First-principles data

compound  symmetry  case  theory  remark  result  expt.
Sn₂Si₃  Cm  -  TM  -  density of states within about 0.4 eV of the Fermi level 0.093 states/eV per atom  -
Sb₂Se₅ (antimony(V) selenide)  C2/c  -  PBEsol  -  lowest optical phonon at the zone centre (negative if imaginary) 37.23 cm⁻¹  -
Pd₅Ta  Cmmm  -  MACE-MPA-0 (machine-learned potential)  -  volume 15.6 Å³/atom  -
monoclinic hafnia  -  -  r2SCAN  -  lowest optical phonon at the zone centre (negative if imaginary) 113.1 cm⁻¹; mean lattice thermal conductivity at 300 K 12.45 W/(m K); mean lattice thermal conductivity at 300 K with a single isotope of each element 12.50 W/(m K)  thermal conductivity = 1.14 W/(m K) (monoclinic)
InGa3PSb2As  Pmm2  -3% uniaxial strain along [001]  MS1  -  volume 26.3 Å³/atom  -
AlAgTe₂O₈  C2/m  -  LDA  doubtful: it includes the strain energy of another functional's geometry  formation energy -1.38 eV/atom  -
NbHf₃CN₃  Pm-3m  -  r2SCAN  -  bulk modulus 288 GPa  -
Fr2Rb6TeSe3  Fmm2  -  PBEsol  -  formation energy -1.01 eV/atom  -
Pd  R-3m  -  WC  -  volume 14.7 Å³/atom  Pd (Fm-3m): volume = 14.71 Å³/atom (diffraction)
ZnSiS₃  R-3  -  HSE06  -  lowest optical phonon at the zone centre (negative if imaginary) 73.74 cm⁻¹  -
Ga₃AgSr  I4mm  -  PBEsol  -  resistivity at 300 K 14.9 μΩ cm  -
Na₂HfF₆ (sodium hexafluorohafnate)  P-31m  -  rMS-RPBEl  -  volume 15.0 Å³/atom  -
Rb4SeTe  R-3m  -  vdW-DF3-opt1  without LO-TO splitting  highest zone-center phonon 109 cm-1  -
Zn₃MgS₄  P-4m2  at the lattice parameters of CdZn₃S₄  WC  -  calculated band gap 2.17 eV  Zn0.75Mg0.25S (alloy, P63mc): band gap = 3.95 eV (film, 300 K, optical transmission)
Co₂Si (dicobalt silicide)  Fm-3m  (001) plane strained biaxially by -2%  r2SCAN  -  calculated band gap 0.00 eV  unstrained Co2Si (Pnma): band gap = 0 eV (metallic, no gap)
Sr4SiGeO8  F222  -  RS-DDH  -  calculated band gap 6.79 eV  -